Computed values

FeCr2Se4 [C2/m], biaxial ε_∥ = +3%, (010) plane | PBE | DOS near E_F (about ±0.2 eV) 0.947 states/eV per atom
Cu3MnRhO5 [P2/m] | r2SCAN | magnetization M 0.54 μB per atom
KNaCl2 [R-3m] | GW (G₀W₀@PBE) | computed energy gap 7.75 eV
cubic perovskite RbMnF3 [Pm-3m], using the KMnF3 cell parameters | HSEsol | computed energy gap 5.33 eV
Pd2GeSi [Pmn21], +2% uniaxial strain along [010] | PET-OMAD-S (machine-learned potential) | mean atomic volume 15.2 Å³/atom
Al4PAs3 [Amm2], biaxial ε_∥ = -0.8%, (001) plane | PBEsol | energy relative to the unstrained structure 1.034 meV atom⁻¹ | average in-plane stress (tensile positive) -0.913 GPa
t-ZrO2, +1.6% [100] uniaxial strain | GW (G₀W₀@LDA) | computed smallest valence-to-conduction band gap at the same k-point 5.787 eV; vs experiment: ZrO2 (tetragonal, P42/nmc): smallest direct gap 5.87 eV (film, nanostructure, 5 nm layers in Al2O3 nanolaminate, Al2O3 absorption subtracted, optical transmission and reflection)
Mn3O4 [I41/amd], biaxial ε_∥ = +2%, (100) plane | PBEsol (remark: not the ground state) | unit-cell edge length c 9.547 Å | crystallographic density D_x 4.775 g cm⁻³ | mean distance to the closest neighbouring atom 1.946 Å | minimum distance from O to its nearest neighbors 1.927 Å | maximum first-shell bond length around oxygen 2.032 Å | perpendicular strain ε_⊥ along the (100) normal -1.292 %; vs experiment: unstrained Mn3O4 (hausmannite, I41/amd): density 4.7 g/cm³; unstrained Mn3O4 (tetragonal, I41/amd): a = 5.762, c = 9.439 Å
TaPt2Se4Te2 [C2/m] | LDA | DOS near E_F (about ±0.2 eV) 0.641 states/eV per atom
L21 VMn2Si | r2SCAN (remark: doubtful) | mean atomic volume 13.0 Å³/atom
HfZr2NbO8 [I-4], -2% [001] uniaxial strain | MACE-MPA-0 (machine-learned potential) | mean atomic volume 11.4 Å³/atom
InS [Pnnm], initial symmetry Pnnm | SCAN | mean atomic volume 24.9 Å³/atom; vs experiment: volume 23.29 Å³/atom (diffraction)
SiO2 [Ima2], under +1.5% shear between [001] and [100] | LDA | computed smallest valence-to-conduction band gap at the same k-point 6.683 eV; vs experiment: unstrained SiO2 (P42/mnm): optical gap 8.75 eV (single crystal, 290 K, optical absorption threshold)
cubic perovskite SrNbO3 [Pm-3m] | PBE+U (remark: doubtful) | DOS near E_F (about ±0.2 eV) 0.251 states/eV per atom
OsGe [P213], +1.6% biaxial strain in the (111) plane, other dimensions held | HSE06@PBE | computed smallest valence-to-conduction band gap at the same k-point 0.839 eV
Hg5STe4 [R3m] | MACE-MPA-0 (machine-learned potential) | elastic constant C44 12.01 GPa | ν_H 0.333 | speed of sound (longitudinal, polycrystalline) 2.752 km s⁻¹ | polycrystalline shear wave velocity 1.378 km s⁻¹ | θ_D from the mean sound velocity 140.5 K
t-HfO2 | PBE | static dielectric constant ε_0 124.5; vs experiment: HfO2 (phase not stated): static permittivity 25 (298 K)
In5AlP6 [Pm] | LDA | electron effective mass m* 0.05 mₑ
Zr2TiMoSi8 [P2] | PBEsol | formation energy -0.61 eV atom⁻¹
Ru2AsSe [Pmm2] | r2SCAN | DOS near E_F (about ±0.2 eV) 0.535 states/eV per atom | mean Fermi speed 3.403 10⁵ m/s
AgSbOTe [P3m1], at 2 GPa | revPBE+D3(BJ) | computed energy gap 0.00 eV
Li2NiIn [F-43m], using the Li2PdIn cell parameters | MACE-MPA-0 (machine-learned potential) | lowest optical phonon frequency at Γ (imaginary shown as negative) 111.6 cm⁻¹
In4P3As [Cm] | PBEsol (remark: without LO-TO splitting) | top zone-centre optical mode 325 cm⁻¹
TiAs [Fm-3m], biaxial ε_∥ = -4.5%, (001) plane | LDA | DOS near E_F (about ±0.2 eV) 0.722 states/eV per atom | mean Fermi speed 4.610 10⁵ m/s